r2SCAN predicts that Mg3InTe4 (space group Pm-3m, cubic) has an enthalpy of formation of -0.8 eV/atom.
r2SCAN gives DyIn3O6 (space group Ibca) an enthalpy of formation of -2.3 eV/atom.
r2SCAN gives Si4O7S2 (space group P1) an enthalpy of formation of -2.5 eV/atom.
r2SCAN predicts that Cs8Zn11GeS16 (space group P1, triclinic) has an enthalpy of formation of -1.1 eV/atom.
HSE06 predicts that KTaTeO6 (space group Imma, orthorhombic) has an enthalpy of formation of -2.0 eV/atom.
r2SCAN predicts that MgZn2O3 (space group Immm, orthorhombic) has an enthalpy of formation of -2.0 eV/atom.
r2SCAN+D4 gives U2GeSe (space group C2/c, monoclinic) an enthalpy of formation of -1.0 eV/atom.
r2SCAN+rVV10 gives CaLa2Sb2Te3 (space group P4/nmm, tetragonal) an enthalpy of formation of -1.6 eV/atom.
HSE06 gives CaInS2Cl (space group P3m1, trigonal) an enthalpy of formation of -1.6 eV/atom.
r2SCAN predicts that MgPd2Sb (space group I4/mmm) has an enthalpy of formation of -0.6 eV/atom.
r2SCAN predicts that Re2RuN (space group P-6m2, hexagonal) has an enthalpy of formation of 0.0 eV/atom.
r2SCAN gives gadolinium pyrosilicate (space group P2_1/c, monoclinic) an enthalpy of formation of -3.4 eV/atom.
revTPSS gives NiAu8 (space group I4/mmm, tetragonal) an enthalpy of formation of 0.0 eV/atom.
r2SCAN predicts that ScNi4Si (space group Cmmm) has an enthalpy of formation of -0.6 eV/atom.
HSEsol gives Ba12Zn12PdZrS28 (space group I4/m) an enthalpy of formation of -1.6 eV/atom.
r2SCAN gives Y5IrTe4 (space group C2/m, monoclinic) an enthalpy of formation of -1.5 eV/atom.
r2SCAN predicts that Ta3Ru (space group Immm, orthorhombic) has an enthalpy of formation of -0.3 eV/atom.
r2SCAN gives sodium orthotantalate (space group I-43m, cubic) an enthalpy of formation of -2.5 eV/atom.
r2SCAN predicts that RbCaVO4 (space group P2_1/m, monoclinic) has an enthalpy of formation of -2.8 eV/atom.
r2SCAN predicts that CsRbCa2TiTa2O10 (space group P2_1, monoclinic) has an enthalpy of formation of -3.1 eV/atom.
r2SCAN gives LiCu5Mg3Zn4Al4Se16 (space group P1, triclinic) an enthalpy of formation of -0.9 eV/atom.
PBEsol predicts that BaGaAlO4 (space group P6_3, hexagonal) has an enthalpy of formation of -2.7 eV/atom.
r2SCAN predicts that SrCu2Si (space group P63/mmc) has an enthalpy of formation of -0.3 eV/atom.
HSE06+D3 predicts that Zn9O8(OH)F (space group P1, triclinic) has an enthalpy of formation of -1.6 eV/atom.
r2SCAN+rVV10 predicts that Co4P3S (space group Pm) has an enthalpy of formation of -0.4 eV/atom.
HSEsol predicts that Mg24In2Te13Se13 (space group R3, rhombohedral) has an enthalpy of formation of -1.1 eV/atom.
r2SCAN+rVV10 predicts that InAlBr6 (space group R3, rhombohedral) has an enthalpy of formation of -1.1 eV/atom.
r2SCAN+rVV10 gives Sc2NCl2 (space group R-3m, rhombohedral) an enthalpy of formation of -2.2 eV/atom.
r2SCAN+U predicts that manganese dioxide (space group Pnnm, orthorhombic) has an enthalpy of formation of -1.8 eV/atom. Experiment gives MnO2 (P42/mnm) a formation enthalpy of -520 kJ/mol (298 K, Kubaschewski thermochemical tables).
r2SCAN+rVV10 predicts that Ba3Zr2S7 (space group C2/m) has an enthalpy of formation of -2.2 eV/atom.
HSE06 gives WMoTeSe3 (space group P3m1, trigonal) an enthalpy of formation of -0.5 eV/atom.
r2SCAN gives CdIr2Se4 (space group Fd-3m, cubic) an enthalpy of formation of -0.5 eV/atom.